First-principles data

Stillinger-Weber (force field) gives Zn6S2SeTe3 (space group P3m1) a second-order elastic constant C44 of 27.62 GPa, a Poisson's ratio νH in the Hill approximation of 0.326, an isotropic aggregate VP of 5.134 km/s, a transverse acoustic velocity vT in polycrystalline form of 2.607 km/s and a Debye characteristic temperature from elastic data of 298.6 K.
rMS-RPBEl predicts that Ti6Te3Se (space group Amm2) has a DOS near EF (about ±0.4 eV) of 0.741 states/eV per atom.
DFT (PBEsol) predicts that Hf2Mo (space group Cmcm) (remark: without LO-TO splitting) has a top zone-centre optical mode of 185 cm⁻¹.
r2SCAN+D3(BJ) predicts that Hf2PS2 (space group R-3m) (remark: without LO-TO splitting) has a top zone-centre optical mode of 395 cm⁻¹.
PET-OMat-S (machine-learned potential) gives Mo3Pb (space group Pm-3n) (fixed Mo3Sn cell) (remark: without LO-TO splitting) a top zone-centre optical mode of 228 cm⁻¹.
hybrid DFT (HSE06) gives La6AsP3Se2 (space group C2) (+0.8% (100) biaxial strain) a DOS near EF (about ±0.4 eV) of 0.277 states/eV per atom, a strain-induced change in total energy of 1.386 meV/atom and an avg. in-plane stress (+ = tension) of 0.992 GPa.
r2SCAN+D3(BJ)-ATM gives AgGaGeSe4 (space group I-4) (-1.2% uniaxial strain along [100]) a computed minimum direct band gap of 1.649 eV. In experiments on unstrained Ag0.5Ga0.5Ge0.5Se2 (alloy, I-42d), the band gap is 1.86 eV.
r2SCANh gives Mg2Zn2S3Te (space group P3m1) a computed minimum direct band gap of 1.222 eV.
PBEsol+D3(BJ) gives Ca4Bi2O (space group I4/mmm) (+4.5% shear strain between [100] and [001]) (remark: doubtful) an average high-frequency dielectric constant of 12.97 and a static refractive index n(0) averaged over directions of 3.601.
PET-OMat-S (machine-learned potential) predicts that Nb2Rh2In (space group I4/mmm) has a highest Gamma-point phonon wavenumber of the calculated cell of 232.5 cm⁻¹.
hybrid DFT (HSE06) predicts that LiAg2AlF6 (space group Fm-3m) has a computed energy band gap of 4.3 eV.
mTASK predicts that Mg2OS (space group Pmmn) (at 2 GPa) has a computed energy band gap of 5.5 eV.
DFT (LDA) gives ScCu3Al2O6 (space group P-3m1) (remark: doubtful: it includes the strain energy of another functional's geometry) a formation energy per atom of -2.4 eV per atom.
DFT (PBEsol) gives Ba4Zr3O10 (space group I4/mmm) a B0 of 139 GPa.
DFT (PBEsol) gives RbLaSnBr6 (space group P312) a second-order elastic constant C44 of 4.13 GPa, a Poisson's ratio νH in the Hill approximation of 0.351, an isotropic aggregate VP of 1.934 km/s, a transverse acoustic velocity vT in polycrystalline form of 0.926 km/s and a Debye characteristic temperature from elastic data of 90.16 K.
DFT (LDA) gives MgCaO2 (space group R-3m) (-0.8% (0001) biaxial strain) an average volume per atom of 11 Å³/atom.